Simulation summary

Formula & Symmetry & Method & Result & experiment \\
\hline
iridium trioxide & Pnma & r2SCAN+rVV10 & atomic volume 10.6 Å³/atom & - \\
Rb4Cr3Cl10 & I4/mmm & r2SCAN+U+rVV10 & atomic volume 25.8 Å³/atom & - \\
VNbGdN$_4$ & Amm2 & r2SCAN & site magnetic moment (max.) 6.87 Bohr magnetons; volume magnetization μ$_{0M}$ 0.98 T; Fermi-level spin polarization magnitude 44 %; energy by which FM order is favored over the best competing order -11.4 meV per magnetic atom & - \\
zinc sulfate & P3$_1$21 & r2SCAN & shear modulus G 17 GPa; elastic modulus (E) 43 GPa & - \\
GaTcVNb & F$\bar{4}$3m & r2SCAN & calculated band gap 0.00 eV & - \\
CoCs$_5$Cl$_4$F$_4$ & Cmmm & r2SCAN & density 3.78 g cm⁻³; decomposition energy ΔE$_d$ (compound minus competing phases) 29 meV per atom; cohesive energy 3.55 eV atom⁻¹ & - \\
sodium yttrium sulfide & R$\bar{3}$m & r2SCAN & shear modulus G 33 GPa; elastic modulus (E) 82 GPa & - \\
V3Fe2Ge3B & P63/mcm & PBEsol & atomic volume 11.8 Å³/atom & - \\
rubidium tetrafluoroferrate(III) & P4/mbm & r2SCAN & atomic volume 15.4 Å³/atom & RbFeF4 (Pbcm): volume = 15.30 Å³/atom (diffraction) \\
AlB2-type titanium diboride & - & r2SCAN & ΔE$_f$ -1.11 eV atom⁻¹ & formation enthalpy = -304.2 kJ/mol, or -1.051 eV/atom (298 K, nitrogen equilibrium measurements) \\
InLi$_3$ & Fm$\bar{3}$m & r2SCAN & atomic volume 18.3 Å³/atom & - \\
CsCuPdF6 & C2/c & r2SCAN & ΔE$_f$ -2.02 eV atom⁻¹ & - \\
PNH$_3$Cl$_3$ & Cm & r2SCAN+D4 & atomic volume 16.6 Å³/atom & - \\
Li2SrMgF6 & P1 & an optimally tuned hybrid (PBE-based, with a spin-orbit correction) & offset of the lowest direct gap above the band gap, calculated with the optimally tuned hybrid 0.00 eV & - \\
InAuDy & P$\bar{6}$2m & PBE & atomic volume 23.1 Å³/atom & volume = 22.18 Å³/atom (diffraction) \\
PdTeS & P2$_1$2$_1$2$_1$ & r2SCAN+rVV10 & ΔE$_f$ -0.31 eV atom⁻¹ & - \\